Calculated properties

compound, symmetry, case, theory, remark, result, experiment
CuO, P42/mmc, -, MS2, -, DOS within ~0.2 eV of EF 0.524 states/eV per atom; Fermi-surface average of vF 3.190 10⁵ m/s, -
SnSiO4, C2, uniaxial strain ∥ [010]: +1.6%, LDA, -, average volume per atom 15.7 Å3/atom, -
Au3Ga3Se4Te2, -, "atomically thin sheet, lattice parameters set to In3Ga3Se4Te2 values", PBE, -, DOS within ~0.2 eV of EF 0.354 states/eV per atom, -
TaAs, P63mc, -, PBE, -, computed band gap Eg 0.00 eV, -
ZnTiBr6, R-3, -, PBEsol, -, average volume per atom 25.3 Å3/atom, -
CoPt, Pm-3m, -, SCAN, doubtful: it includes the strain energy of another functional's geometry, ΔHf -0.12 eV atom⁻¹, CoPt (P4/mmm): formation enthalpy -25 kJ/mol (thermochemical compilation)
InGaN2, P3m1, -, GFN1-xTB (tight binding), -, average volume per atom 15.0 Å3/atom, -
Se, P3121, +1.5% (0001) biaxial strain, PET-MAD-S 1.6+D3(BJ) (machine-learned potential), doubtful: it relaxed to a cell whose proportions differ from the given one's by over 8%, wavenumber of the lowest-lying optical phonon at the Brillouin zone centre (negative if imaginary) 89.75 1/cm, -